rVV10 gives trigonal TaPtSe2Te2 [P-3m1, trigonal] a mean density of states in a window of roughly ±0.2 eV centred on EF of 0.463 states/eV per atom, a G_VRH of 23.57 GPa, a polycrystalline Young's modulus (Hill) of 59.45 GPa, a C11 of 116.8 GPa, a C12 of 35.00 GPa and a C13 of 23.62 GPa.

PBEsol predicts that Ir2Rh3Pt2 [C2/m] has a mean atomic volume of 14 Å³ per atom.

PBEsol predicts that tetragonal SmScSi [I4/mmm, tetragonal] (cell parameters taken from LuScSi) has a net magnetic moment μ of 2.0 μ_B/atom.

PBEsol predicts that tetragonal Hf5Os4Co [P4/mmm, tetragonal] (biaxially strained by +3% in the (001) plane) has a lattice constant a of 3.314 Å, a lattice parameter c of 15.61 Å, a density of 16.59 g/cm3, an average nearest-neighbor distance of 2.808 Å, a minimum first-shell distance around Co of 2.777 Å and a distance from Co to its farthest first-shell neighbor of 2.777 Å.

LDA+SOC predicts that B3 beryllium telluride (biaxially strained by +0.8% in the (111) plane) has an orientationally averaged effective hole mass (harmonic average) of 0.263 m₀.

PET-OMAD-S+D3(BJ) (machine-learned potential) predicts that rhombohedral AlSCl [R3m, rhombohedral] (ε_[11-20] = +0.8%, uniaxial) has a mean atomic volume of 22 Å³ per atom.

SevenNet-0 (machine-learned potential) predicts that orthorhombic Co5CuAg6 [Cmmm, orthorhombic] has a mean atomic volume of 15 Å³ per atom.

HSE06 gives rhombohedral In2Pb3S3Te3 [R3m, rhombohedral] a theoretical band gap of 0.0 eV.

HISS gives monoclinic CrV3P4 [Pm, monoclinic] a theoretical band gap of 0.0 eV.

MACE-MPA-0 (machine-learned potential) predicts that tetragonal Hf3Fe [P4/mmm, tetragonal] (remark: without LO-TO splitting) has an ω_max(Γ) of 147 1/cm.

PBEsol+SOC predicts that monoclinic PbVO3 [P21/m, monoclinic] has a net magnetic moment μ of 0.2 μ_B/atom.

r2SCAN predicts that tetragonal KAlSe2 [I4/mcm, tetragonal] (biaxially strained by -1.2% in the (001) plane) (remark: doubtful) has an orientationally averaged effective hole mass (harmonic average) of 0.807 m₀.

SCAN predicts that TiTe [P-6m2] has a theoretical band gap of 0.0 eV.

PBEsol gives Ag2O [P42/mnm] a theoretical band gap of 0.0 eV. Experiment gives Ag2O (Pn-3m) a band gap of 1.4 eV (direct, approximate).

PBEsol predicts that cubic Mg6TiSe8 [Fm-3m, cubic] has a C12 of 30.35 GPa, a C44 of 32.63 GPa, a VRH Poisson's ratio of 0.242, a vL (polycrystal) of 4.889 km s⁻¹, a shear sound speed (polycrystalline) of 2.850 km s⁻¹ and a θD^el of 340.5 K.

r2SCAN predicts that trigonal Sc3As2Se [P-3m1, trigonal] (under uniaxial strain of +1.5% in the [11-20] direction, other dimensions fixed) has an average nearest-neighbor distance of 2.710 Å, a minimum first-shell distance around Sc of 2.678 Å and a distance from Sc to its farthest first-shell neighbor of 2.837 Å.

MS-B86bl gives tetragonal Ti2FePtCo2Al2 [P-4m2, tetragonal] (remark: doubtful) a mean atomic volume of 13 Å³ per atom.

optB88-vdW predicts that tetragonal NbMo7 [P4/mmm, tetragonal] ([100]–[001] shear strain: +2.4%) has a mean density of states in a window of roughly ±0.2 eV centred on EF of 0.558 states/eV per atom.

PET-OMat-S (machine-learned potential) gives TiNb2Mn3 [P4/mmm] a mean atomic volume of 14 Å³ per atom.

PBEsol gives rhombohedral Pb6SnSSe6 [R3m, rhombohedral] a G_VRH of 30.46 GPa, a polycrystalline Young's modulus (Hill) of 77.06 GPa, a C11 of 93.43 GPa, a C12 of 27.53 GPa, a C13 of 42.91 GPa and a C33 of 78.19 GPa.

r2SCAN+D4 gives triclinic C13H12N2O2 [P-1, triclinic] ((001)-plane biaxial strain: +2.4%, cell clamped out of plane) a theoretical Eg^dir of 2.662 eV.

HSE06 predicts that tetragonal YAlTa2O8 [I-4, tetragonal] has a theoretical Eg^dir of 5.054 eV.

r2SCAN gives rhombohedral CuInSn6 [R-3, rhombohedral] a lattice constant a of 6.897 Å, a lattice parameter c of 15.11 Å, a density of 7.128 g/cm3, an average nearest-neighbor distance of 2.715 Å, a minimum first-shell distance around Cu of 2.667 Å and a distance from Cu to its farthest first-shell neighbor of 2.667 Å.

PET-OMat-S+D3(BJ) (machine-learned potential) predicts that tetragonal carbon dioxide [P42/mnm, tetragonal] (at 1 GPa) has a mean atomic volume of 14 Å³ per atom. In experiments on CO2 (Pa-3) at ambient pressure, the volume is 14.82 Å³/atom (150 K, diffraction).